| Compound | Space group | System | observed | Theory | Remark | Result |
|---|---|---|---|---|---|---|
| BaWN3 | P1 | neutral N vacancy (site 4 of 6), 30-atom cell | - | HSE | - | theoretical maximum gap around the Fermi energy 1.351 eV; theoretical ε(lowest unoccupied) − ε(highest occupied) 0.000 eV |
| GaO₆ScZn₃ | R3m | neutral O vacancy defect (Vac_O) (site 3 of 6), supercell of 33 atoms | - | r²SCAN | - | theoretical maximum gap around the Fermi energy 1.213 eV; theoretical ε(lowest unoccupied) − ε(highest occupied) 1.213 eV |
| BiIn₂IrO₈ | Cmmm | neutral O vacancy defect (Vac_O) (next to 1 Bi and 2 In), supercell of 24 atoms | - | r²SCANh | not the ground state | theoretical maximum gap around the Fermi energy 0.802 eV; theoretical ε(lowest unoccupied) − ε(highest occupied) 0.802 eV; total magnetic moment per cell 4 Bohr magnetons; maximum spin magnetic moment on a single atom 0.961 Bohr magnetons |
| HgSTe₄Zn₄ | Cm | neutral Zn self-interstitial (Znᵢ), supercell of 30 atoms | - | GGA-PBEsol | - | theoretical maximum gap around the Fermi energy 0.502 eV; theoretical ε(lowest unoccupied) − ε(highest occupied) 0.502 eV |
| wurtzite-derived beryllium silicon nitride | - | B replacing Si (B_Si), 1 out of 16 | - | GGA-PBEsol | doubtful: the cell isn't fully relaxed | theoretical maximum gap around the Fermi energy 4.910 eV; theoretical ε(lowest unoccupied) − ε(highest occupied) 0.000 eV |
| LiNbO2 | P63/mmc | Pt substituting for Nb, 1 in 8 | - | HSE | - | theoretical maximum gap around the Fermi energy 0.452 eV; theoretical ε(lowest unoccupied) − ε(highest occupied) 0.452 eV; total magnetic moment per cell 1 Bohr magnetons; maximum spin magnetic moment on a single atom 0.120 Bohr magnetons |
| Mn₂O₆SnZn | R3 | Se replacing O (Se_O) (3-fold site), 1 out of 24 | - | HSE | - | theoretical maximum gap around the Fermi energy 0.568 eV; theoretical ε(lowest unoccupied) − ε(highest occupied) 0.000 eV; total magnetic moment per cell 32 Bohr magnetons; maximum spin magnetic moment on a single atom 4.114 Bohr magnetons |
| Mo₂Te₆W | P6̄m2 | neutral Mo-on-W antisite defect (Mo_W), supercell of 36 atoms | - | HSE | - | theoretical maximum gap around the Fermi energy 1.259 eV; theoretical ε(lowest unoccupied) − ε(highest occupied) 1.259 eV |
| CdHg2SeTe2 | I-4m2 | - | - | HSE | - | theoretical maximum gap around the Fermi energy 0.349 eV; theoretical ε(lowest unoccupied) − ε(highest occupied) 0.349 eV |
| elpasolite CrF₆NaRb₂ | - | Ba replacing Rb (Ba_Rb), 1 out of 6 | - | r²SCAN0 | - | theoretical maximum gap around the Fermi energy 3.942 eV; theoretical ε(lowest unoccupied) − ε(highest occupied) 0.000 eV; total magnetic moment per cell 10 Bohr magnetons; maximum spin magnetic moment on a single atom 2.993 Bohr magnetons |
| manganese tungstate | Cmcm | neutral O self-interstitial (Oᵢ), supercell of 36 atoms | - | RS-DDH | not the ground state | theoretical maximum gap around the Fermi energy 2.648 eV; theoretical ε(lowest unoccupied) − ε(highest occupied) 2.648 eV; total magnetic moment per cell 28 Bohr magnetons; maximum spin magnetic moment on a single atom 4.384 Bohr magnetons |
| Cl₆KNaSn₂ | R3 | - | - | HISS | - | theoretical maximum gap around the Fermi energy 4.434 eV; theoretical ε(lowest unoccupied) − ε(highest occupied) 4.434 eV |
| magnesium acetylide | P4₂/mnm | - | - | HSE | - | theoretical maximum gap around the Fermi energy 3.791 eV; theoretical ε(lowest unoccupied) − ε(highest occupied) 3.791 eV |
| rhombohedral lanthanum gallate | R3̄c | Sc replacing Ga (Sc_Ga), 1 out of 6 | undoped LaGaO3 (Pnma): band gap 4.4 eV | evGW0@r²SCAN | - | theoretical maximum gap around the Fermi energy 6.414 eV; theoretical ε(lowest unoccupied) − ε(highest occupied) 6.414 eV |
| rhenium triiodide | P2₁/m | - | - | HSE | - | theoretical maximum gap around the Fermi energy 1.335 eV; theoretical ε(lowest unoccupied) − ε(highest occupied) 1.335 eV |
| Ga₇Te₁₀ | R32 | Ge replacing Te (Ge_Te) (site 1 of 5), 1 out of 20 | - | HSE | - | theoretical maximum gap around the Fermi energy 0.930 eV; theoretical ε(lowest unoccupied) − ε(highest occupied) 0.548 eV |